Computed values

When PtPd2NiSi4 (Pm) (-1.5% biaxial strain in the (001) plane) is calculated with MACE-MPA-0 (machine-learned potential), the atomic volume is 14 A^3/atom.
We ran PBEsol on RhTe2 (Pnnm) (-0.5% uniaxial strain along [010]) and found that its atomic volume is 23 A^3/atom. In the lab, unstrained RhTe2 (Pa-3) shows a volume of 22.27 Å³/atom (diffraction).
We ran PET-OMat-S (machine-learned potential) on PdCoSi (Amm2) and found that its atomic volume is 13 A^3/atom.
We ran MACE-MPA-0 (machine-learned potential) on ZnMgSe2 (P3m1) (uniaxial strain ∥ [1-100]: -0.5%) and found that its atomic volume is 25 A^3/atom.
When Al3InB2N6 (P3m1) is calculated with PET-MAD-S 1.6 (machine-learned potential), the atomic volume is 10 A^3/atom.
When MnNbS4 (Amm2) (+0.8% biaxial strain in the (100) plane) is calculated with rev-vdW-DF2, the atomic volume is 18 A^3/atom.
We ran GFN1-xTB (tight binding) on MoWNbS6 (Cm) and found that its atomic volume is 17 A^3/atom.
When spinel Si3N4 (at 3 GPa) is calculated with RPBE, the atomic volume is 8 A^3/atom. As measured, Si3N4 (P63/m) at ambient pressure has a volume of 10.39 Å³/atom (150 K, diffraction).
When HfSe2 (P2_1/c) is calculated with PBE, the atomic volume is 24 A^3/atom.
We ran LDA on Cd5S2Se2Te (I-4m2) (ε_biax = -0.75% in the (100) plane) and found that its atomic volume is 27 A^3/atom.
When Li6AsO5Cl (F-43m) is calculated with rSCAN, the atomic volume is 11 A^3/atom.
We ran PBE on Sn3SiGe4 (P3m1) (-1% biaxial strain in the (11-20) plane) and found that its atomic volume is 28 A^3/atom.